Computed values

Crystal & Symmetry & Case & Functional & Remark & Conduction band minimum below the vacuum level [eV] & experimental value \\
\hline
Rb$_{2}$TeO$_{2}$F$_{4}$ & I4/m & (1 0 1) surface, 20.4 Å film & r2SCAN+D4 & - & 2.54 & - \\
beta-arsenic telluride & - & freestanding sheet, 2 layers & PBEsol+D3 & - & 4.28 & - \\
scheelite-type zirconium germanate & - & (1 0 1) surface, 13.3 Å film & PBEsol & - & 2.73 & - \\
In$_{3}$Ga$_{2}$PAs$_{4}$ & Cm & (0 1 0) surface, 8.3 Å film & LDA & - & 4.06 & - \\
CdSe & P42/mnm & (001) surface, 6.5 Å film & LDA & - & 4.27 & CdSe (hexagonal, P63mc): electron affinity = 4.95 eV \\
Sn$_{3}$Se$_{2}$S$_{4}$ & - & freestanding sheet & PBEsol+D3(BJ) & - & 5.15 & - \\
copper(II) tantalate & P$\bar{1}$ & (1 0 0) surface, 3.6 Å film & r²SCAN & not the ground state & 5.17 & - \\
zirconium tin selenide (ZrSnSe$_{4}$) & P2/c & freestanding sheet, 1 layer & LDA & - & 5.70 & - \\
strontium chromium fluoride (SrCrF$_{6}$) & R$\bar{3}$m & (11$\bar{2}$0) surface, 3.6 Å film & PBEsol+SOC & - & 6.68 & - \\
lead cadmium sulfide (Pb$_{4}$CdS$_{5}$) & Immm & (0 0 1) surface, 10.3 Å film & HSE06 & - & 4.15 & - \\
HBiSe$_{2}$O$_{6}$ & Cc & freestanding sheet, 3 layers & SCAN & doubtful & 2.37 & - \\
indium manganese nickel oxide (In$_{2}$MnNiO$_{6}$) & P2$_{1}$/c & (0 1 0) surface, 5.3 Å film & HSEsol & - & 4.74 & - \\
β-rubidium silanide & - & (0 0 1) surface, 13.2 Å film & LDA & - & 2.47 & - \\
Pb$_{4}$O$_{2}$SBr$_{2}$ & C2/m & (0 1 0) surface, 6.1 Å film & r2SCAN+rVV10 & - & 3.53 & - \\
BaAgSF & P4/nmm & (100) surface, 8.4 Å film & PBEsol & - & 2.46 & - \\
Rb$_{2}$PdF$_{3}$Br & Amm2 & (1 1 0) surface, 3.6 Å film & HSE06 & doubtful: the cells may differ in a second way, such as a distortion that only some of them made, so their differences needn't come from the stated change & 2.19 & - \\
tungstenite (tungsten disulfide) & P6$_{3}$/mmc & freestanding sheet, 1 layer & r2SCAN+D3(BJ) & - & 3.93 & WS2 (R3m): electron affinity = 3.62 eV (film, 1 layer, inverse photoemission with UPS) \\
ordered Ba$_{0.5}$Ca$_{0.5}$Te$_{2}$ & P4/nbm & (1 0 0) surface, 6.9 Å film & r2SCAN+D3(BJ)-ATM & - & 3.75 & - \\
Ga$_{2}$SiS & I$\bar{4}$2d & (1 1 0) surface, 5.9 Å film & r2SCAN+D3(BJ)-ATM & - & 4.81 & - \\
Hg2Zn3Se4Te & R3m & (010) surface, 4.2 Å film & rev-vdW-DF2 & - & 4.04 & - \\
YInO3 & Pnma & (100) surface, 11.6 Å film & r²SCAN & - & 3.59 & - \\
gamma-cesium lead iodide & - & (0 0 1) surface, 8.8 Å film & HSE06 & - & 2.83 & - \\
Mg$_{2}$Cd$_{3}$S$_{4}$Se & R3m & (11$\bar{2}$0) surface, 6.2 Å film & r²SCAN & - & 3.57 & - \\
yttrium chromium oxide (YCr$_{2}$O$_{6}$) & P$\bar{3}$1m & (10$\bar{1}$1) surface, 12.7 Å film & HSE06 & - & 4.93 & - \\
ordered AlAs$_{0.25}$Sb$_{0.75}$ & P3m1 & (11$\bar{2}$0) surface, 8.5 Å film & EV93 & - & 3.34 & - \\
strontium palladium telluride (SrPdTe) & I4$_{1}$md & (1 1 0) surface, 14.1 Å film & r2SCAN+rVV10 & - & 3.18 & - \\
ordered MoS$_{0.5}$Se$_{1.5}$ & Pmc2$_{1}$ & freestanding sheet, 1 layer & HSE06+D3 & doubtful & 3.93 & - \\
Rb2VCl4Br2 & I4/mmm & (101) surface, 11.5 Å film & r²SCAN & - & 5.53 & - \\
potassium barium mercury antimonide (KBaHgSb) & F$\bar{4}$3m & (1 1 0) surface, 11.6 Å film & N12-SX & - & 1.78 & - \\
lanthanum platinum arsenide (La$_{2}$PtAs$_{2}$) & P6$_{3}$/mmc & (10$\bar{1}$0) surface, 3.8 Å film & HSE06 & - & 2.47 & - \\
Be$_{2}$SnSiP$_{4}$ & I$\bar{4}$ & (1 0 0) surface, 5.2 Å film & r2SCAN+rVV10 & - & 4.66 & - \\
lanthanum aluminum oxide (LaAl$_{3}$O$_{6}$) & C2/c & (0 0 1) surface, 10.9 Å film & HSE06 & - & 1.79 & - \\